Computed values

## Co<sub>7</sub>Pd (space group P-6m2, no. 187)
phonons alone in PBEsol, with the spins held in order, at 300 K results
phonon-limited electron mean free path at 300 K: 57.3 nm
ρ<sub>ph</sub>(300 K): 2.95 micro-ohm cm

## SrNdGaO4 (space group I4mm), (110) surface
r2SCAN+rVV10 results
remark: may be polar
surface formation energy: 2.63 J/m²

## NdScO3 (space group P63cm)
HSE06, on the structure from r2SCAN, of the electrons alone, at long wavelengths results
optical birefringence from the HSE06 hybrid functional: 0.056
refractive index from the HSE06 hybrid functional: 1.955
lab value: NdScO3 (Pnma): refractive index 2.15 (film, ellipsometry at 400 nm)

## AlGeO2 (space group R-3m)
r2SCAN meta-GGA results
formation energy per atom: -2.24 eV/atom